At the r2SCAN level, orthorhombic Ba2Cs2HfNb2O10 (Fmm2, orthorhombic) shows a magnetic moment of 0.00 μB per atom.
According to r2SCAN, tetragonal AsCaK (P4/nmm, tetragonal) has a formation energy of -1.04 eV per atom.
At the r²SCAN+rVV10 level, cubic Li3NbS4 (I-43m, cubic) shows a volume of 16.9 Å³ per atom.
At the r²SCAN+rVV10 level, hexagonal tungsten(IV) oxide (WO2) (P6_3/mmc, hexagonal) shows a volume of 11.3 Å³ per atom. Experiment gives WO2 (P21/c) a volume of 11.09 Å³/atom (diffraction).